First-principles data

| crystal | space group | system | method | remark | result | experiment |
|---|---|---|---|---|---|---|
| AgTlSnClF5 | P1 | - | PBEsol | - | average high-frequency dielectric constant 2.762; orientationally averaged refractive index in the long-wavelength limit 1.662 | - |
| trigonal tricalcium dinitride (Ca₃N₂) | P3̄m1 | - | DSH | - | calculated bandgap 3.2 eV | Ca3N2 (α, anti-bixbyite, Ia-3): band gap = 1.55 eV |
| monoclinic Ta₂Cr₂C₃ | C2/m | +1% biaxial strain parallel to (010) | r2SCAN | - | a-axis lattice constant 10.43 angstrom; lattice parameter b 3.003 angstrom; unit-cell parameter c 5.200 angstrom; crystal density 10.85 g/cc; mean nearest-neighbour distance 2.033 angstrom; smallest first-neighbour distance of chromium 1.968 angstrom | - |
| monoclinic Rb₂TeO₂F₄ | C2/m | - | PBEsol | - | heat of formation -2.1 eV atom⁻¹ | - |
| hexagonal ordered Ba₀.₅Sr₀.₅ | P6̄m2 | - | r2SCAN | - | heat of formation 0.0 eV atom⁻¹ | - |
| orthorhombic PtCu₂Ag | Ama2 | - | LDA | doubtful: it includes the strain energy of another functional's geometry | heat of formation 0.0 eV atom⁻¹ | - |
| trigonal TiSn₂S₂Se₄ | P3m1 | - | r²SCAN+rVV10 | - | calculated minimum direct band gap 0.527 eV | - |
| rhombohedral ordered SnSe₀.₅S₁.₅ | R3̄m | - | LDA | - | calculated bandgap 0.6 eV | - |
| L12 InPt₃ | - | - | HISS | - | density of electronic states g(E) within roughly 0.4 eV on either side of the Fermi level 0.516 states/eV per atom; maximum zone-centre phonon frequency ω_max of the modelled cell 192.7 cm-1 | - |
| orthorhombic AlTa₂HfC₄ | Pmmm | - | HSE06 | doubtful: it includes the strain energy of another functional's geometry | heat of formation -0.6 eV atom⁻¹ | - |
| rhombohedral PtPdH₆ | R3̄ | - | WC | without LO-TO splitting | ω_max(Γ) 1979 cm-1 | - |
| monoclinic NaC₂S₂ | C2/m | - | PBEsol | without LO-TO splitting | ω_max(Γ) 1467 cm-1 | - |
| tetragonal SnInRh₂ | P4/mmm | - | BEEF-vdW | - | average volume per atom 17 Å³ per atom | - |
| orthorhombic AlTi₅ | Cmmm | - | HSE06 | - | density of electronic states g(E) within roughly 0.2 eV on either side of the Fermi level 0.832 states/eV per atom | - |
| orthorhombic Cd₂OS | Pnma | - | SevenNet-l3i5 (machine-learned potential) | - | average volume per atom 20 Å³ per atom | - |
| orthorhombic AlGa₂ScN₄ | Amm2 | -0.75% strain applied along the [100] axis | PBEsol | - | average volume per atom 12 Å³ per atom | - |
| trigonal NbTaSi₂C₄ | P3m1 | -4.5% biaxial strain parallel to (101̄0) | HSE12s | doubtful | density of electronic states g(E) within roughly 0.2 eV on either side of the Fermi level 0.263 states/eV per atom | - |
| orthorhombic lanthanum fluoroselenide (LaSeF) | Cmcm | - | PBEsol | - | calculated bandgap 2.4 eV | LaSeF (P4/nmm): band gap = 2.3 eV (powder, diffuse reflectance) |
| hexagonal Ga₃Rh₂RuSc₃ | P6̄2m | - | MS2 | - | density of electronic states g(E) within roughly 0.2 eV on either side of the Fermi level 0.721 states/eV per atom | - |
| NaAgHgGeSSe3 | P1 | +2% biaxial strain in the (010) plane, other dimensions held | r2SCAN | - | minimum optical phonon frequency ω_min at the Γ point (imaginary modes negative) 24.52 cm-1 | - |
| rhombohedral AlGa₃Zn₂O₈ | R3̄m | +3% biaxial strain in (0001), no Poisson relaxation | r2SCAN | doubtful: two programs disagree under PBEsol | E_strain 25.94 meV per atom | - |
| tetragonal PbSi₅C₆ | P4̄m2 | - | PET-OMat-S (machine-learned potential) | without LO-TO splitting | ω_max(Γ) 867 cm-1 | - |
| tetragonal Ga₂ZnSiN₄ | I4̄2m | using the ZnGa₂GeN₄ cell parameters | evGW0@PBEsol | - | calculated bandgap 3.8 eV | - |
| monoclinic La₃SbBiAs | C2/c | pressurized to 2 GPa | r2SCAN | without LO-TO splitting | ω_max(Γ) 155 cm-1 | - |